MgCd3Te4 [Amm2] / GGA-PBEsol (remark: without LO-TO splitting) / highest-frequency Γ mode without LO–TO splitting 250 1/cm
Zr3N2 [R-3m], 4.5 GPa / GGA-PBEsol (remark: without LO-TO splitting) / highest-frequency Γ mode without LO–TO splitting 511 1/cm
Rb2MgGeTe4 [I-42m] / r²SCAN (remark: without LO-TO splitting) / highest-frequency Γ mode without LO–TO splitting 265 1/cm
Ga2AlPAs2 [Cm] / PET-OMAD-S (machine-learned potential) (remark: without LO-TO splitting) / highest-frequency Γ mode without LO–TO splitting 409 1/cm
AgAlSe2 [P3m1], +1.5% uniaxial strain along [1-100], other dimensions held / HSE (remark: without LO-TO splitting) / highest-frequency Γ mode without LO–TO splitting 362 1/cm
Rb2SCl4I2 [I4/mmm] / r²SCAN+D4 (remark: without LO-TO splitting) / highest-frequency Γ mode without LO–TO splitting 280 1/cm
W3Ge5As [C2] / GGA-PBEsol (remark: without LO-TO splitting) / highest-frequency Γ mode without LO–TO splitting 251 1/cm
HfS3 [P21/m], under uniaxial strain of +3% in the [100] direction, other dimensions fixed / rVV10 (remark: without LO-TO splitting) / highest-frequency Γ mode without LO–TO splitting 493 1/cm; vs observed: unstrained HfS3 (monoclinic P2_1/m, P21/m): highest zone-centre phonon = 524 cm⁻¹ (single crystal, 300 K, Raman)
full-Heusler FeCo2Ga, ε_[111] = -1.5%, uniaxial / HSE (remark: without LO-TO splitting) / highest-frequency Γ mode without LO–TO splitting 261 1/cm
CsCl-type RhIn / BEEF-vdW (remark: without LO-TO splitting) / highest-frequency Γ mode without LO–TO splitting 164 1/cm
Nb8Ni3Ru [C2/m], (001) biaxial strain, ε = -1% / PET-OMAD-S (machine-learned potential) (remark: without LO-TO splitting) / highest-frequency Γ mode without LO–TO splitting 252 1/cm
rock-salt ZnO, ε_[001] = +1.5%, uniaxial / GGA-PBEsol (remark: without LO-TO splitting) / highest-frequency Γ mode without LO–TO splitting 256 1/cm; vs observed: unstrained ZnO (P63mc): highest zone-centre phonon = 551.7 cm⁻¹ (single crystal, 10 K, inelastic neutron scattering)
Cs2NiF6 [Fm-3m] / r²SCAN (remark: without LO-TO splitting) / highest-frequency Γ mode without LO–TO splitting 639 1/cm
L12 FePd3, 5 GPa / GGA-PBEsol (remark: without LO-TO splitting) / highest-frequency Γ mode without LO–TO splitting 239 1/cm
Nb10CoRh [C2/m], (100) biaxial strain, ε = +1.5% / r²SCAN (remark: without LO-TO splitting) / highest-frequency Γ mode without LO–TO splitting 246 1/cm
YSc2GaN4 [Pm] / GGA-PBEsol (remark: without LO-TO splitting) / highest-frequency Γ mode without LO–TO splitting 653 1/cm
H [P63/mmc], 2 GPa / r²SCAN+D3(BJ) (remark: without LO-TO splitting) / highest-frequency Γ mode without LO–TO splitting 4464 1/cm
HfCr2 [Fd-3m] / MACE-MPA-0 (machine-learned potential) (remark: without LO-TO splitting) / highest-frequency Γ mode without LO–TO splitting 332 1/cm
TiNb2Mn3 [P4/mmm], under uniaxial strain of +1% in the [100] direction, other dimensions fixed / r²SCAN (remark: without LO-TO splitting) / highest-frequency Γ mode without LO–TO splitting 301 1/cm
La2In2O2Se3S [Pmc21] / r²SCAN (remark: without LO-TO splitting) / highest-frequency Γ mode without LO–TO splitting 553 1/cm
Be2Si2PAs3 [C2] / GGA-PBEsol (remark: without LO-TO splitting) / highest-frequency Γ mode without LO–TO splitting 575 1/cm
CrB-type NbB [Cmcm], +1.5% biaxial strain in the (010) plane / GGA-PBEsol (remark: without LO-TO splitting) / highest-frequency Γ mode without LO–TO splitting 563 1/cm
MgHg3ZnTe5 [R3m], 1.5 GPa / r²SCAN (remark: without LO-TO splitting) / highest-frequency Γ mode without LO–TO splitting 278 1/cm
Nb2Ru [P-3m1] / GGA-PBEsol (remark: without LO-TO splitting) / highest-frequency Γ mode without LO–TO splitting 249 1/cm